{"formula": "CdSiP₂", "sg": "I-42d", "case": "bismuth incorporated on the cadmium sublattice, 1 out of 10", "xc": "r²SCAN", "cell length a [Å]": 5.784, "unit-cell parameter c [Å]": 10.29, "⟨d⟩ from the doped site to its 4 NNs [Å]": 2.768, "volumetric strain based on volume per atom [%]": 1.315}
{"formula": "Sn₄GeSe₁₀", "sg": "P-3m1", "case": "indium incorporated on the tin sublattice (site 2 of 2), 1 out of 12", "xc": "r2SCAN+D3(BJ)", "cell length a [Å]": 3.777, "unit-cell parameter c [Å]": 30.98, "⟨d⟩ from the doped site to its 6 NNs [Å]": 2.738, "volumetric strain based on volume per atom [%]": -0.311}
{"formula": "Ti₈Ta₂Rh", "sg": "P-1", "xc": "r²SCAN", "cell length a [Å]": 4.530, "unit cell dimension b [Å]": 5.362, "unit-cell parameter c [Å]": 7.956}
{"formula": "D03 Fe₃Ge", "xc": "GGA-PBEsol", "cell length a [Å]": 5.632, "measured": "Fe3Ge (Fm-3m): a = 5.77 Å (nanostructure, HAADF-STEM)"}
{"formula": "Ti₂WCo", "sg": "P4/mmm", "xc": "r²SCAN", "cell length a [Å]": 3.076, "unit-cell parameter c [Å]": 6.189}
{"formula": "Co11Cu3", "sg": "P-6m2", "xc": "r²SCAN", "cell length a [Å]": 2.473, "unit-cell parameter c [Å]": 28.75}
{"formula": "Ge₂Si", "sg": "C2", "xc": "HSE", "cell length a [Å]": 8.282, "unit cell dimension b [Å]": 8.219, "unit-cell parameter c [Å]": 6.976, "D_calc [g/cm3]": 4.849, "⟨dNN⟩ [Å]": 2.410, "angle β between the conventional lattice vectors a and c [°]": 90.12}
{"formula": "Ca₂SnTe₃", "sg": "C2/m", "case": "silver incorporated on the tin sublattice, 1 out of 5", "xc": "r²SCAN", "cell length a [Å]": 7.755, "unit cell dimension b [Å]": 13.57, "unit-cell parameter c [Å]": 4.502, "⟨d⟩ from the doped site to its 6 NNs [Å]": 3.149, "volumetric strain based on volume per atom [%]": -1.731}
{"formula": "spinel ZnGa₂O₄", "sg": "Fd-3m", "case": "hafnium incorporated on the zinc sublattice, 25% Hf doping", "xc": "r²SCAN", "cell length a [Å]": 8.495, "⟨d⟩ from the doped site to its 4 NNs [Å]": 1.973, "volumetric strain based on volume per atom [%]": 6.147}
{"formula": "W₂Mo₂S₅Te₃", "sg": "P3m1", "xc": "r2SCAN+rVV10", "cell length a [Å]": 3.300, "unit-cell parameter c [Å]": 26.13}
{"formula": "gray tin (Sn)", "case": "hafnium at a substitutional site, 1 out of 32", "xc": "r²SCAN", "cell length a [Å]": 6.573, "⟨d⟩ from the doped site to its 4 NNs [Å]": 2.851, "volumetric strain based on volume per atom [%]": 0.280}
{"formula": "Ta₄W₃Ir", "sg": "Pmmm", "xc": "r²SCAN", "cell length a [Å]": 3.239, "unit cell dimension b [Å]": 4.543, "unit-cell parameter c [Å]": 9.034}
{"formula": "La2CdHgSi2", "sg": "C2", "xc": "GGA-PBEsol", "cell length a [Å]": 6.156, "unit cell dimension b [Å]": 15.32, "unit-cell parameter c [Å]": 4.334, "D_calc [g/cm3]": 7.400, "⟨dNN⟩ [Å]": 2.794, "average bond length from Hg to its 3 closest atoms [Å]": 2.532}
{"formula": "Ba₂LaRuO₆", "sg": "P-1", "case": "chlorine incorporated on the oxygen sublattice (site 1 of 3), 1 out of 24", "xc": "r²SCAN", "remark": "not the ground state", "cell length a [Å]": 6.158, "unit cell dimension b [Å]": 6.134, "unit-cell parameter c [Å]": 6.060, "mean shortest interatomic distance from the doping site [Å]": 2.399, "volumetric strain based on volume per atom [%]": 1.811}
{"formula": "Y8CuSe7", "sg": "I4/mmm", "xc": "r²SCAN", "cell length a [Å]": 8.168, "unit-cell parameter c [Å]": 11.54}
{"formula": "In₂AlPSb₂", "sg": "I-4m2", "case": "lead incorporated on the aluminum sublattice, 1 out of 5", "xc": "r²SCAN", "cell length a [Å]": 4.426, "unit-cell parameter c [Å]": 18.84, "⟨d⟩ from the doped site to its 4 NNs [Å]": 2.935, "volumetric strain based on volume per atom [%]": 2.799}
{"formula": "YNiCu", "case": "(110)-oriented film, thickness: approx. 9 Å, indexing: ordered cell", "xc": "GGA-PBEsol", "cell length a [Å]": 5.404, "unit cell dimension b [Å]": 7.103, "⟨dNN⟩ [Å]": 2.452, "thickness between the outermost atoms [Å]": 7.943}
{"formula": "YbCu₂", "sg": "P6₃/mmc", "xc": "r²SCAN", "cell length a [Å]": 5.176, "unit-cell parameter c [Å]": 8.415}
{"formula": "Ti₃MoPt", "sg": "Cmcm", "xc": "r²SCAN", "cell length a [Å]": 4.428, "unit cell dimension b [Å]": 15.90, "unit-cell parameter c [Å]": 4.428, "D_calc [g/cm3]": 9.263, "⟨dNN⟩ [Å]": 2.687, "shortest interatomic contact [Å]": 2.676}
{"formula": "BaMnGa₂Ge", "sg": "P2/m", "case": "arsenic incorporated on the germanium sublattice, 1 out of 6", "xc": "r²SCAN", "cell length a [Å]": 4.645, "unit cell dimension b [Å]": 4.735, "unit-cell parameter c [Å]": 4.735, "⟨d⟩ from the doped site to its 2 NNs [Å]": 2.341, "volumetric strain based on volume per atom [%]": 0.081}
{"formula": "Pb₈Sn₂Se₅Te₅", "sg": "P1", "case": "sulfur incorporated on the tellurium sublattice (site 2 of 5), 1 out of 10", "xc": "GGA-PBEsol", "cell length a [Å]": 4.399, "unit cell dimension b [Å]": 7.617, "unit-cell parameter c [Å]": 18.12, "⟨d⟩ from the doped site to its 6 NNs [Å]": 3.045, "volumetric strain based on volume per atom [%]": -1.116}
{"formula": "AgCu7", "sg": "P2/m", "case": "Cd substituting for Cu (site 5 of 5), 1 in 28", "xc": "r²SCAN", "cell length a [Å]": 4.515, "unit cell dimension b [Å]": 2.616, "unit-cell parameter c [Å]": 8.599, "⟨d⟩ from the doped site to its 12 NNs [Å]": 2.679, "volumetric strain based on volume per atom [%]": 2.168}
{"formula": "YScTa₂O₈", "sg": "C2", "xc": "r²SCAN", "cell length a [Å]": 6.874, "unit cell dimension b [Å]": 10.78, "unit-cell parameter c [Å]": 5.006}
{"formula": "BaLaO", "sg": "P4/nmm", "case": "sulfur incorporated on the oxygen sublattice, 1 out of 8", "xc": "r²SCAN", "cell length a [Å]": 4.315, "unit-cell parameter c [Å]": 13.51, "⟨d⟩ from the doped site to its 4 NNs [Å]": 2.671, "volumetric strain based on volume per atom [%]": 3.861}
{"formula": "Co₂Cu₂Al", "sg": "R-3m", "case": "gallium incorporated on the aluminum sublattice, 1 out of 7", "xc": "r²SCAN", "remark": "doubtful: the cells may be in different spin or electronic states, so their differences needn't come from the stated change", "cell length a [Å]": 2.577, "unit-cell parameter c [Å]": 30.57, "⟨d⟩ from the doped site to its 12 NNs [Å]": 2.542, "volumetric strain based on volume per atom [%]": 4.047}
{"formula": "AgCd2GaS2Se2", "sg": "Pm", "case": "Ge substituting for Ga, 1 in 4", "xc": "r²SCAN", "cell length a [Å]": 6.781, "unit cell dimension b [Å]": 4.208, "unit-cell parameter c [Å]": 7.160, "⟨d⟩ from the doped site to its 4 NNs [Å]": 2.662, "volumetric strain based on volume per atom [%]": 0.415}
{"formula": "Pt₅Ag₃", "sg": "C2/m", "case": "magnesium incorporated on the silver sublattice (site 1 of 2), 1 out of 9", "xc": "r²SCAN", "cell length a [Å]": 12.25, "unit cell dimension b [Å]": 2.779, "unit-cell parameter c [Å]": 9.398, "⟨d⟩ from the doped site to its 12 NNs [Å]": 2.818, "volumetric strain based on volume per atom [%]": -0.305}
{"formula": "MgHfIr₂", "sg": "P4/mmm", "case": "cadmium incorporated on the magnesium sublattice, 1 out of 8", "xc": "r²SCAN", "cell length a [Å]": 3.228, "unit-cell parameter c [Å]": 6.220, "⟨d⟩ from the doped site to its 14 NNs [Å]": 2.962, "volumetric strain based on volume per atom [%]": 0.667}
{"formula": "Mg₂Pd₈Zn", "sg": "P4/mmm", "case": "gold incorporated on the magnesium sublattice, 25% Au doping", "xc": "r²SCAN", "cell length a [Å]": 3.942, "unit-cell parameter c [Å]": 11.03, "⟨d⟩ from the doped site to its 12 NNs [Å]": 2.801, "volumetric strain based on volume per atom [%]": 0.364}
{"formula": "Ta₄VMo", "sg": "P4/mmm", "xc": "r²SCAN", "cell length a [Å]": 3.217, "unit-cell parameter c [Å]": 9.748, "D_calc [g/cm3]": 14.33, "⟨dNN⟩ [Å]": 2.752, "shortest interatomic contact [Å]": 2.737}
{"formula": "SrCuO₂", "sg": "Cmmm", "xc": "r²SCAN", "cell length a [Å]": 5.523, "unit cell dimension b [Å]": 5.525, "unit-cell parameter c [Å]": 3.449, "D_calc [g/cm3]": 5.780, "⟨dNN⟩ [Å]": 2.116, "average bond length from Sr to its 8 closest atoms [Å]": 2.605, "measured": "SrCuO2 (Cmcm): density 5.32 g/cm³ (single crystal, X-ray density)"}
{"formula": "Na₃TeF", "sg": "R-3m", "case": "selenium incorporated on the tellurium sublattice, 1 out of 7", "xc": "r²SCAN", "cell length a [Å]": 6.545, "unit-cell parameter c [Å]": 8.025, "⟨d⟩ from the doped site to its 12 NNs [Å]": 3.218, "volumetric strain based on volume per atom [%]": -1.819}